Calculated properties

According to DFT (PBEsol), BaCu2P2 in P4/nmm, no. 129 has a theoretical band gap Eg of 0.0 eV. At the r²SCAN+rVV10 level, HfZrSe2Te2 in P-3m1, no. 164 (+1% biaxial strain in the (0001) plane, other dimensions held) shows a theoretical band gap Eg of 0.0 eV. At the DFT (PBEsol) level, BaAgInSn2 in Imm2, no. 44 shows a theoretical band gap Eg of 0.0 eV. At the hybrid DFT (HSE06) level, TiTaCu in P4/nmm (at 9 GPa) shows a theoretical band gap Eg of 0.0 eV. At the BEEF-vdW level, LaPt2Au in C2/m shows a theoretical band gap Eg of 0.0 eV. According to DFT (LDA), SrGeP2O8 in C2/m, no. 12 (+1% uniaxial strain along [010], other dimensions held) has a theoretical band gap Eg of 4.2 eV. According to DFT (LDA), ZrSn2S4Se2 in Cm, no. 8 has a theoretical band gap Eg of 0.3 eV. According to DFT (LDA), Y2ZrScP2 in Immm, no. 71 (+1.6% biaxial strain in the (001) plane) has a theoretical band gap Eg of 0.0 eV. According to hybrid DFT (HSE06), B3GaN4 in P3m1, no. 156 has a theoretical band gap Eg of 4.4 eV. At the hybrid DFT (HSE06) level, TiIrP in F-43m, no. 216 shows a theoretical band gap Eg of 1.9 eV. At the HSE06+D3(BJ) level, Cu2SnCl6 in R3 (+3% biaxial strain in the (0001) plane, other dimensions held) shows a theoretical band gap Eg of 2.4 eV. According to HSE03, BaIrSiO6 in P312, no. 149 (+2% uniaxial strain along [11-20]) (remark: doubtful) has a theoretical band gap Eg of 0.7 eV. At the HSE12s level, Sc3AlN4 in Pm-3m, no. 221 (+4.5% biaxial strain in the (001) plane, other dimensions held) shows a theoretical band gap Eg of 1.7 eV. According to PBEsol+SOC, Ga2GeS in I-42d, no. 122 (at 4 GPa) has a theoretical band gap Eg of 1.0 eV. At the hybrid DFT (HSE06) level, Ba2LaS3 in P-3m1, no. 164 shows a theoretical band gap Eg of 0.0 eV. At the hybrid DFT (HSE06) level, Al5C3N in P63mc, no. 186 (+1% uniaxial strain along [11-20]) shows a theoretical band gap Eg of 1.6 eV. As measured, unstrained Al5C3N (alloy, P63/mmc) has a band gap of 2.2 eV.